DFT results

| compound | symmetry | method | remark | result | experiment |
|---|---|---|---|---|---|
| monoclinic La2BiH3 | C2/m | r2SCAN | - | electron DOS effective mass 1.0 m_e; CB effective density of states at 300 K 2.7e+19 cm^-3; CB1–CB2 separation 0.48 eV; m_h 0.58 m_e; effective hole mass for density of states calculations 0.92 m_e; N_v at 300 K 2.2e+19 cm^-3 | - |
| MgGeSiO5 | C2/c | r2SCAN shifted to the HSE06 gap | - | RI at 589 nm (vibration direction 42° from a) 1.69; n at 589 nm along the indicatrix axis 14° from the crystallographic c axis 1.70; refractive index n along [010] at λ = 589 nm 1.71 | - |
| rhombohedral CaPd2Pt | R-3m | r2SCAN | - | real permittivity ε′ at 633 nm -8.9; Im(ε) at 633 nm 19 | - |
| monoclinic PtIn | C2/m | r2SCAN | - | Pt–In nearest-neighbor distance 2.66 Å | - |
| cubic Ca2VH6 | Fm-3m | r2SCAN | - | E_above_hull 4 meV per atom; cohesion energy 3.08 eV/atom; mass density 2.35 g/cm3 | - |
| CdO | I4/mcm | r2SCAN | - | volume per atom 17.2 Å³/atom | CdO (Fm-3m): volume = 12.94 Å³/atom (diffraction) |
| orthorhombic La4Pd3Al | Pmm2 | r2SCAN | - | colour parameter L* 77; redness (a*) 1; CIE b* 6; CIELAB chroma C* 6 | - |
| tetragonal ZrNbTc2 | P4/mmm | r2SCAN | - | spectral reflectance R(λ) at 450 nm 59 %; spectral reflectance R(λ) at 550 nm 58 %; spectral reflectance R(λ) at 633 nm 55 %; spectral reflectance R(λ) at 650 nm 54 % | - |
| Ba2CuGa3 | Pmm2 | r2SCAN | - | 5p orbital population per Ba atom (occupied states) 6.0; barium 5p band centre (filled states only, Fermi level at zero) -13.72 eV; 3d orbital population per Cu atom (occupied states) 9.8; copper 3d band centre (filled states only, Fermi level at zero) -2.83 eV; 4s orbital population per Ga atom (occupied states) 1.3; gallium 4s band centre (filled states only, Fermi level at zero) -6.05 eV | - |
| monoclinic C7H14BiNO2S2 | P2_1 | r2SCAN+rVV10 | - | electron DOS effective mass 5.5 m_e; CB effective density of states at 300 K 3.3e+20 cm^-3; CB1–CB2 separation 0.07 eV; m_h 3.0 m_e; effective hole mass for density of states calculations 7.1 m_e; N_v at 300 K 4.8e+20 cm^-3 | - |
| TaBe2 | Fd-3m | r2SCAN | - | position of the reflectivity dip 540 nm; minimum reflectance of the dip 45 % | - |
| monoclinic Pb2HgO2Cl2 | C2/m | r2SCAN+rVV10 | - | hole eff. mass (15° from c) 0.91 m_e; hole effective mass along [010] 1.0 m_e; m_h* (15° from a*) 1.3 m_e | - |
| tilasite (CaMg(AsO4)F) | - | r2SCAN | - | electron DOS effective mass 0.50 m_e; CB effective density of states at 300 K 8.8e+18 cm^-3; CB1–CB2 separation 1.47 eV; m_h 6.2 m_e; effective hole mass for density of states calculations 6.1 m_e; N_v at 300 K 3.8e+20 cm^-3 | - |
| CaCuScSeS2 | Cmcm | r2SCAN | elastically unstable | stiffness coefficient c44 -14.4 GPa; stiffness coefficient c55 36.6 GPa; stiffness coefficient c66 43.4 GPa | - |
| tetragonal Ti2CrNi | P4/mmm | r2SCAN | - | PDOS(E_F) of titanium 3d orbitals per eV per atom of Ti 0.74; PDOS(E_F) of chromium 3d orbitals per eV per atom of Cr 0.86; PDOS(E_F) of nickel 3d orbitals per eV per atom of Ni 0.49 | - |
| hexagonal HfZrBiAs | P-6m2 | r2SCAN | - | real permittivity ε′ at 633 nm 6.9; Im(ε) at 633 nm 16 | - |
| monoclinic K2PbCl8 | C2/m | r2SCAN+rVV10 | - | volume per atom 32.1 Å³/atom | - |
| orthorhombic Sr2CaWN4 | Pmn2_1 | r2SCAN | - | energy separation between the two highest valence bands 0.12 eV | - |
| cubic K4UNb3O12 | Im-3m | r2SCAN+U | - | electric field gradient V_zz at K 1.08 ×10²¹ V/m²; EFG asymmetry (K) 0.00; magnitude of C_Q(K) 1.58 MHz; highest ν_NQR(K) 0.791 MHz; electric field gradient V_zz at Nb -7.92 ×10²¹ V/m²; EFG asymmetry (Nb) 0.00 | - |
| CsLiSnO3 | P21/m | r2SCAN shifted to the HSE06 gap | - | long-wavelength refractive index 1.81; ion-clamped dielectric constant 3.27; optical constant n at 589 nm 1.84; Δn(λ → ∞) 0.066; birefringence at 589 nm 0.068; Abbe no. 36 | - |
| triclinic C14H11F6N2OP | P-1 | r2SCAN+rVV10 | - | volume per atom 9.9 Å³/atom | - |
| hexagonal MgRh6GeAs3 | P-6m2 | r2SCAN | - | Rh–As nearest-neighbor distance 2.40 Å; Rh–Ge nearest-neighbor distance 2.53 Å; Mg–As nearest-neighbor distance 2.97 Å | - |
| monoclinic K2BaSn2S4 | C2/m | r2SCAN+rVV10 | - | effective mass of electrons 0.41 m_e | - |
| tetragonal Cr3NiPt12 | P4/mmm | r2SCAN | - | abs(m_spin) on Cr (SOC) 3.19 μ_B; abs(m_spin) on Ni (SOC) 0.99 μ_B | - |